Compound, Space group, Case, experimental value, Functional, Average volume per atom [Å³/atom]
YScAlInN4, Pm, periodic 2/2 multilayer, -, DFT-PBE, 13
rock-salt CaTe, Fm-3m, -, volume = 31.93 Å³/atom (diffraction), PET-MAD-S 1.6 (machine-learned potential), 33
Pt6SbAs, P4/nmm, 2 + 2 superlattice, -, PET-OMat-S (machine-learned potential), 17
GaBIn2P4, P-4m2, periodic 1/1 multilayer, -, GFN1-xTB (tight binding), 21
AlInGa2As4, P-4m2, periodic 1/1 multilayer, -, GFN1-xTB (tight binding), 24
Au, -, -, "volume = 16.88 Å³/atom (293 K, diffraction)", PW91, 18
InAlN2, Pmn21, -, -, PET-OMAD-S (machine-learned potential), 13
VW, P4/mmm, periodic 3/3 multilayer, -, DFT-PBE, 15
HCdOCl, P63mc, -, volume = 14.87 Å³/atom (diffraction), SevenNet-0 (machine-learned potential), 16
In3GaAs4, R3m, -, -, PET-OMat-S (machine-learned potential), 28
K2TlInO2Se2, Pmm2, periodic 1/1 multilayer, -, SevenNet-0 (machine-learned potential), 28
Al3Au, I4/mmm, -, -, DFT (r2SCAN), 16
Zr2CN, C2/m, -, -, PET-MAD-S 1.6 (machine-learned potential), 13
LaScAg2O4, P2/m, periodic 1/1 multilayer, -, DFT-PBEsol, 16
HfTaZr2Nb2N6, P3m1, periodic 2/2 multilayer, -, DFT (r2SCAN), 11
Ti4AlInN2, P-3m1, periodic 2/2 multilayer, -, DFT (r2SCAN), 14
MnCoPt3Ni3, Pmm2, periodic 1/1 multilayer, -, DFT-PBEsol, 13
body-centered cubic V, -, -, volume = 13.86 Å³/atom (diffraction), SCAN, 13
In2GaSb3, I-4m2, -, -, MACE-MPA-0 (machine-learned potential), 34
CoNiSSe, P3m1, periodic 1/1 multilayer, -, DFT-PBE, 14
InSc2AlO6, R3, -, -, DFT (LDA), 11
Fe2SbTe, P-6m2, -, -, DFT-PBEsol, 17
A15 Mo3Ir, -, -, -, DFT (r2SCAN), 15
α-Ca, -, -, "volume = 43.93 Å³/atom (298 K, diffraction)", DFT-PBEsol, 41